Calculated properties

We ran LDA on ordered Sn0.5Si0.5O2 in C2 and found that its E_f is -2.32 eV atom⁻¹.

We ran SevenNet-0 (machine-learned potential) on Ge3 Si7 Sn2 in P3m1 and found that its bulk modulus K is 64 GPa.

When C2 Hf1 W1 in P4/mmm is calculated with PET-OMAD-S (machine-learned potential), the energy relative to the R-3m ordering is 81.34 meV per atom.

We ran rev-vdW-DF2 on GaN in P-6m2 (remark: without LO-TO splitting) and found that its highest Γ-point phonon frequency is 712 cm-1. Measurements on GaN (F-43m) find a highest zone-centre phonon of 552 cm⁻¹.

We ran LDA on AsTe in Fm-3m (+0.5% biaxial strain in the (001) plane) and found that its near-Fermi-level density of states (DOS, window half-width ≈ 0.2 eV) is 0.514 states/eV per atom, its average electron speed at the Fermi level is 15.21 10⁵ m/s, its energy relative to the unstrained structure is 0.576 meV per atom and its average in-plane normal stress (+ tensile, − compressive) is 0.864 GPa.

We ran PBE+U on Au2CoGaF7 in Imma and found that its largest local spin magnetic moment μ_spin is 2.810 μ_B.

When cubic perovskite BZO (initialized in the P4mm phase) is calculated with PBE, the cell volume per atom is 15.2 Å³/atom. In experiments on it, the volume is 14.73 Å³/atom (diffraction).

When Ba3 O6 Sc2 in I4/mmm is calculated with PBEsol, the E_f is -3.13 eV atom⁻¹.

We ran PBE0 on Mn2 O6 Sn1 Ti1 in R3 and found that its net spin moment is 0.00 μ_B/atom.

We ran PBE on ordered In0.5Al0.5As0.25Sb0.75 in Imm2 and found that its E_f is 0.03 eV atom⁻¹.

We ran PBE on Al1 B1 P2 in R3m and found that its ρ is 2.569 g/cm^3, its mean nearest-neighbour distance is 2.105 angstrom, its unit-cell parameter a is 3.538 angstrom, its length of lattice vector c is 35.69 angstrom and its mean distance d_avg of the 4 nearest atoms from the Al site is 2.296 angstrom.

We ran MS2 on ordered CsSnCl1.5Br1.5 in Pmm2 (under biaxial strain of +2.4% in the (001) plane, other dimensions fixed) and found that its calculated direct gap E_g,dir is 1.254 eV. In the lab, unstrained CsSnCl1.5Br1.5 (alloy, Pm-3m) shows a band gap of 2.26 eV (diffuse reflectance).